compound & symmetry & theory & remark & result & experiment \\
\hline
As$_{4}$CdGe$_{2}$Zn & I$\bar{4}$ & hybrid DFT (HSE06) & - & calculated least direct gap 0.71 eV; calculated band gap with spin-orbit coupling 0.62 eV; calculated least direct gap with spin-orbit coupling 0.62 eV & - \\
Ni2PdTiO6 & R3 & hybrid DFT (HSE06) & - & calculated least direct gap 2.30 eV & - \\
Ba$_{2}$Br$_{6}$Pd & P2$_{1}$/c & r2SCAN+rVV10 & - & calculated least direct gap 1.26 eV & - \\
Hg2In2ZrCl6 & C2/m & hybrid DFT (HSE06) & - & calculated least direct gap 1.38 eV; calculated band gap with spin-orbit coupling 1.32 eV; calculated least direct gap with spin-orbit coupling 1.32 eV & - \\
CdO$_{6}$RhTe & P$\bar{3}$1c & DFT (r2SCAN) & - & calculated least direct gap 0.27 eV; calculated band gap with spin-orbit coupling 0.21 eV & - \\
Ba5Sb8S17 & C2/c & r2SCAN+rVV10 & - & calculated least direct gap 1.96 eV; calculated band gap with spin-orbit coupling 1.85 eV & - \\
C$_{6}$H$_{18}$Cl$_{4}$P$_{2}$Si & P2$_{1}$/c & hybrid DFT (HSE06) & - & calculated least direct gap 5.55 eV; calculated band gap with spin-orbit coupling 5.54 eV & - \\
Au$_{2}$KS$_{4}$Sb & I222 & hybrid DFT (HSE06) & - & calculated least direct gap 1.74 eV; calculated band gap with spin-orbit coupling 1.65 eV; calculated least direct gap with spin-orbit coupling 1.70 eV & - \\
CeO$_{2}$PmTe & I4mm & DFT (r2SCAN) & 4f levels left out & calculated least direct gap 0.62 eV; calculated band gap with spin-orbit coupling 0.54 eV & - \\
AgAmBr$_{6}$Cs$_{2}$ & Fm$\bar{3}$m & r2SCAN+rVV10 & - & calculated least direct gap 0.28 eV; calculated band gap with spin-orbit coupling 0.25 eV & - \\
Cd$_{3}$NpO$_{6}$ & R$\bar{3}$ & hybrid DFT (HSE06) & - & calculated least direct gap 3.76 eV & - \\
BaS$_{3}$ & Aea2 & hybrid DFT (HSE06) & - & calculated least direct gap 2.11 eV; calculated band gap with spin-orbit coupling 2.12 eV & BaS3 (P-421m): optical gap 2.6 eV (give or take 0.1, at room temperature, from a Tauc plot of transmittance, on a polycrystalline film), band gap 2.51 eV (nanostructure, diffuse reflectance) \\
Sr5Sb3O & I4/mcm & hybrid DFT (HSE06) & - & calculated least direct gap 0.32 eV & - \\
KHSO$_{5}$·H$_{2}$O & C2/c & hybrid DFT (HSE06) & - & calculated least direct gap 7.16 eV; calculated band gap with spin-orbit coupling 7.14 eV & - \\
SnTe$_{4}$Tl$_{2}$Zn & I$\bar{4}$2m & hybrid DFT (HSE06) & - & calculated least direct gap 0.86 eV; calculated band gap with spin-orbit coupling 0.68 eV; calculated least direct gap with spin-orbit coupling 0.70 eV & - \\
Sr2CaMoO6 & C2/m & hybrid DFT (HSE06) & - & calculated least direct gap 3.71 eV; calculated band gap with spin-orbit coupling 3.68 eV & Sr2CaMoO6 (P21/c): band gap 2.7 eV (powder, diffuse reflectance) \\
F$_{7}$Rb$_{3}$U & Cm & hybrid DFT (HSE06) & - & calculated least direct gap 3.59 eV & - \\
Cs$_{4}$O$_{6}$Os & R$\bar{3}$c & hybrid DFT (HSE06) & - & calculated least direct gap 2.79 eV; calculated band gap with spin-orbit coupling 2.60 eV; calculated least direct gap with spin-orbit coupling 2.60 eV & - \\
Br$_{7}$Np$_{2}$Rb & Cmmm & hybrid DFT (HSE06) & - & calculated least direct gap 3.42 eV & - \\
C$_{6}$H$_{12}$CuN$_{6}$O$_{10}$ & P$\bar{1}$ & hybrid DFT (HSE06) & - & calculated least direct gap 4.09 eV & - \\
NaO$_{5}$V$_{2}$ & Pmn2$_{1}$ & r2SCAN+U & - & calculated least direct gap 1.07 eV & NaO5V2 (Pmmn): optical gap 0.9 eV (single crystal, 300 K, ellipsometry) \\
CdKPS$_{4}$ & P2$_{1}$/m & hybrid DFT (HSE06) & - & calculated least direct gap 3.18 eV; calculated band gap with spin-orbit coupling 3.10 eV & - \\
Tl2AgIrCl6 & Fm-3m & hybrid DFT (HSE06) & - & calculated least direct gap 2.19 eV; calculated band gap with spin-orbit coupling 1.99 eV; calculated least direct gap with spin-orbit coupling 1.99 eV & - \\
(C$_{6}$H$_{4}$O$_{2}$)(C$_{6}$I$_{2}$F$_{4}$) & P$\bar{1}$ & hybrid DFT (HSE06) & - & calculated least direct gap 2.08 eV; calculated band gap with spin-orbit coupling 1.87 eV; calculated least direct gap with spin-orbit coupling 2.01 eV & - \\